Simulation summary

MACE-MPA-0 (machine-learned potential) gives Pb₃Si₃N₈ in P6̄, no. 174 a lowest zone-center optical phonon frequency (negative if imaginary) of -97.46 cm-1.
PBEsol gives GaScAl₂O₆ in R3, no. 146 (-0.75% biaxial strain in the (0001) plane) an εzz (z normal to the (0001) plane) of 0.549 %.
PBE gives FeGe2 in Fmmm (-2% biaxial strain in the (001) plane) an electronic DOS in a window of about ±0.4 eV centered on the Fermi energy of 0.514 states/eV per atom and a maximum local spin moment of 1.190 μB. In the lab, unstrained FeGe2 (I4/mcm) shows an ordered moment of 1 μB (for Fe, 4.2 K, approximate).
PET-OMAD-S (machine-learned potential) predicts that Ta2PSbS2 in Cm has a bulk elastic modulus of 90 GPa.
rSCAN predicts that Mn3GaN in Pm-3m (remark: doubtful) has a cell volume per atom of 12.6 Å3/atom. Experiment gives it a volume of 11.85 Å³/atom (diffraction).
rSCAN gives antiperovskite Ca3PbO in Pm-3m (at 1 GPa) a G_Hill of 48.32 GPa, an E_Hill of 114.6 GPa, a second-order elastic constant C11 of 115.1 GPa, a second-order elastic constant C12 of 33.73 GPa, a second-order elastic constant C44 of 54.18 GPa and a Poisson's ratio from the Hill-averaged bulk and shear moduli of 0.186.
LDA gives ZrPbSi3Ge5 in P1 a lowest zone-center optical phonon frequency (negative if imaginary) of 36.64 cm-1.
LDA predicts that CdInS₂Cl in P2/m, no. 10 has a crystal density of 4.807 g/cm³, a mean nearest-neighbor separation of 2.533 angstrom, an a-axis lattice constant of 4.046 angstrom, a lattice parameter b of 3.665 angstrom, a lattice constant c of 7.764 angstrom and an angle β between the conventional lattice vectors a and c of 101.3 degrees.